[HSEsol] Cs10As2S8BrCl3 [Cm]: theoretical Eg = 3.4 eV
[hybrid DFT (HSE06)] Ca3Pd2Zn2P4 [P-3m1]: theoretical Eg = 0.0 eV
[DD-RSH-CAM with spin-orbit coupling] Cd2Si2AsP3 [C2]: theoretical Eg = 1.9 eV
[hybrid DFT (HSE06)] Na3OsO4(OH)2 [P2_1/m]: theoretical Eg = 2.2 eV
[hybrid DFT (HSE06)] HgIn2Te2 [P2_1/m]: theoretical Eg = 0.0 eV
[hybrid DFT (HSE06)] Cu2ZnSiSe2S2 [P1]: theoretical Eg = 2.4 eV
[r2SCAN+rVV10] MgGa2SnN4 [Pc]: theoretical Eg = 1.8 eV
[DFT (r2SCAN)] ScMo2O6 [P4_2/mnm]: theoretical Eg = 0.0 eV
[hybrid DFT (HSE06)] NaSi [C2/c]: theoretical Eg = 1.6 eV
[DFT (r2SCAN)] TiIrGe [Ima2]: theoretical Eg = 0.0 eV; vs experiment: TiIrGe (Pnma): band gap 0 eV (a metal, no gap)
[hybrid DFT (HSE06)] GaMo4Te4Se4 [F-43m]: theoretical Eg = 0.8 eV
[G0W0 with spin-orbit coupling] CsI3 [Pnma]: theoretical Eg = 3.4 eV; vs experiment: band gap 1.79 eV (single crystal)
[DD-r2SCANH with spin-orbit coupling] Sr2CuGaO3S [P4/nmm]: theoretical Eg = 2.7 eV; vs experiment: band gap 2.43 eV (powder, diffuse reflectance)
[hybrid DFT (HSE06)] MnPS3 [C2/m]: theoretical Eg = 2.9 eV; vs experiment: optical gap 3.0 eV (monoclinic)
[hybrid DFT (HSE06)] In24IrAs7Se48 [P1]: theoretical Eg = 1.2 eV
[hybrid DFT (HSE06)] Ga14AlCrO24 [P1]: theoretical Eg = 3.8 eV
[hybrid DFT (HSE06)] Rb2Tl2PbO6 [C2/m]: theoretical Eg = 2.2 eV
[hybrid DFT (HSE06)] Sr3Rh(CN)3 [P6_3/m]: theoretical Eg = 1.4 eV
[hybrid DFT (HSE06)] Ba4CeMn3O12 [R-3m]: theoretical Eg = 3.7 eV
[hybrid DFT (HSE06)] Ag16SnGe7O24 [P1]: theoretical Eg = 1.4 eV
[DFT (r2SCAN)] Mg5Au3 [I4/mcm]: theoretical Eg = 0.0 eV
[hybrid DFT (HSE06)] CdZnO2 [R-3m]: theoretical Eg = 1.5 eV
[DFT (r2SCAN)] CuPdF4 [C2/m]: theoretical Eg = 1.0 eV
[hybrid DFT (HSE06)] Fe2Ga2Se5 [C2/m]: theoretical Eg = 1.0 eV
[hybrid DFT (HSE06)] Ra2HoSbO6 [Fm-3m] (remark: 4f levels left out): theoretical Eg = 5.2 eV
[GW (G0W0@r2SCAN)] rhombohedral Al4C3 [R-3m], start: r²SCAN: theoretical Eg = 2.4 eV; vs experiment: band gap 2.3 eV (single crystal, optical absorption)
[DFT (r2SCAN)] La3Sn [Pm-3m]: theoretical Eg = 0.0 eV
[r2SCAN+rVV10] Pd [Im-3m], spin-restricted: theoretical Eg = 0.0 eV; vs experiment: Pd (phase not stated): band gap 0 eV (a metal, no gap)
[hybrid DFT (HSE06)] 2H-LiTaS2 [P6_3/mmc]: theoretical Eg = 1.1 eV
[hybrid DFT (HSE06)] CuGa2AsS2 [I-4m2]: theoretical Eg = 1.2 eV
[DFT (r2SCAN)] YNiSi2 [Cmcm]: theoretical Eg = 0.0 eV
[G0W0 with spin-orbit coupling] Zn2SeS [P-4m2]: theoretical Eg = 3.0 eV